We ran DFT (PBEsol) on YGaAl3N5 (space group Imm2) (+1.5% biaxial strain in the (100) plane) and found that its volume is 12.2 Å³ per atom.
We ran r2SCAN meta-GGA on KNa2BN2 (space group I4/mmm, No. 139) and found that its volume is 15.1 Å³ per atom.
When cadmium gallium selenide (space group P-42m, No. 111) is calculated with HSE06 hybrid DFT, the volume is 26.3 Å³ per atom. Experimentally, CdGa2Se4 (I-4) has a volume of 25.28 Å³/atom (diffraction).
When Ti4MoWAl6 (space group C2/m, No. 12) is calculated with DFT (PBEsol), the volume is 15.4 Å³ per atom.
When AlSiS3 (space group P-31m, No. 162) is calculated with SevenNet-0 (machine-learned potential), the volume is 20.1 Å³ per atom.
We ran SG4 on In2Ga2AsSb3 (space group Pmm2, No. 25) and found that its volume is 29.8 Å³ per atom.
We ran r2SCAN meta-GGA on WMoSi2C4 (space group P3m1, No. 156) and found that its volume is 11.5 Å³ per atom.
When AlBNAs (space group Amm2, No. 38) is calculated with r²SCAN+D3(BJ), the volume is 16.1 Å³ per atom.